Simulation summary

| Crystal | Symmetry | System | Method | Remark | Result | experiment |
|---|---|---|---|---|---|---|
| In₅Ga₃Sb₈ | P1, No. 1 | Si_{Ga} center (site 3 of 3), 1 of 6 replaced | LDA | doubtful: it includes the strain energy of another functional's geometry | substitution energy 1.1 eV | - |
| K₃In₂Br₅ | I4/mmm, No. 139 | V_{K}× center (site 1 of 2), pure-element reservoirs, 30-atom supercell | r²SCAN | - | formation energy 3.5 eV | - |
| Al₄PAsSb₂(11-20) | P3m1, No. 156 | 10.3 Å slab | HISS | doubtful: it includes the strain energy of another functional's geometry | surface energy 0.6 J/m² | - |
| Pa3P4 | I-43d | neutral Pa vacancy, 28-atom cell | r²SCAN | - | mean outward shift of the defect site's first shell of neighbours 0.075 Å; largest shift of a host atom 0.149 Å | - |
| PtAg₃(311) | Pm-3m, No. 221 | 3.6 Å slab | HSE | doubtful | work function 4.3 eV | - |
| MgCd3STe3 | P3m1 | (11-20) surface, 4.5 Å film | GGA-PBEsol | - | surface energy 0.2 J/m² | - |
| MgPd₁₄In | P4/mmm, No. 123 | In_{Pd}× center (site 4 of 5), calculated in a cell of 32 atoms | r²SCAN | - | mean outward shift of the defect site's first shell of neighbours 0.022 Å; largest shift of a host atom 0.137 Å | - |
| AgCl₄ | C2/m, No. 12 | - | r2SCAN+rVV10 | - | formation energy -0.3 eV per atom | - |
| Tl₄ZrTe₄(110) | C2/m, No. 12 | 16.2 Å slab | HSE | - | calculated band gap 1.3 eV | - |
| V₅BGe₃ | P6₃/mcm, No. 193 | Pb_{Ge} center, Pb doping level: 8.33% | r2SCAN+SOC | - | density of states within about 0.4 eV of the Fermi level 0.718 states/eV per atom | - |
| Sn₃Ge₂ | Imma, No. 74 | - | optB86b-vdW | doubtful: it includes the strain energy of another functional's geometry | formation energy 0.1 eV per atom | - |
| HfZrSe₃ | R-3, No. 148 | - | LDA | - | calculated band gap 0.0 eV | - |
| orthorhombic CaZrO3 | Pnma | - | r²SCAN | - | density 4.595 g/cm³; mean distance to the nearest neighbour 2.147 Å; lattice constant a 5.780 Å; lattice constant b 8.022 Å; lattice constant c 5.589 Å; mean distance from Ca to its 8 nearest neighbours 2.569 Å | density 4.621 g/cm³ (perovskite type, X-ray cell volume), a = 5.761, b = 8.021, c = 5.594 Å (on the paper's own axes) |
| Y₂Ag₂S₂TeSe | P1, No. 1 | - | LDA | - | volume 23 Å³ per atom | - |
| TiPdNiSn | F-43m, No. 216 | - | PET-OMat-S (machine-learned potential) | - | formation energy -0.5 eV per atom | - |
| Cs₂KRbAs₆ | Fmm2, No. 42 | - | LDA | doubtful: the cell and its end members may not have kept one structure | energy of mixing from CsRbAs3 and CsKAs3 in the Fmmm structure 2.423 meV/atom | - |
| LaZnPO | R-3m, No. 166 | Al_{Zn} center, 1 of 8 replaced | GGA-PBEsol | - | lattice constant a 4.013 Å; lattice constant c 30.97 Å; mean distance from the doped site to its 4 nearest neighbours 2.398 Å; change in volume per atom 0.367 % | - |
| WMo₂CrN₄ | P-6m2, No. 187 | V_{W}× center, pure-element reservoirs, 32-atom supercell | PET-OMat-S (machine-learned potential) | - | formation energy 1.1 eV | - |
| Au₆AgIn₂ | P4₂/mnm, No. 136 | - | PET-OMAD-S (machine-learned potential) | - | volume 18 Å³ per atom | - |
| Hf₃TaNb₂C₆(010) | C2/m, No. 12 | 14.4 Å slab | r2SCAN+SOC | - | work function 3.6 eV | - |
| Zr₃Pt₄Si₄ | Immm, No. 71 | - | r²SCAN | - | density of states within about 0.4 eV of the Fermi level 0.302 states/eV per atom; shear modulus (Hill average) 97.79 GPa; Young's modulus (Hill average) 251.9 GPa; Poisson's ratio (Hill average) 0.288; longitudinal speed of sound in a polycrystal 5.503 km/s; transverse speed of sound in a polycrystal 3.004 km/s | - |
| CdZn₂SeTe₂(100) | I-4m2, No. 119 | 8.6 Å slab | GGA-PBEsol | - | ionization potential 5.2 eV | - |
| NiTa₂O₆ | P4₂/mnm, No. 136 | Hf_{Ni} center, 1 of 4 replaced | r²SCAN | - | calculated widest gap near the Fermi level 1.702 eV | - |
| Y₂PdAg | P4/mmm, No. 123 | Pd_{Y}× center, pure-element reservoirs, 32-atom supercell | GGA-PBEsol | - | formation energy 0.3 eV | - |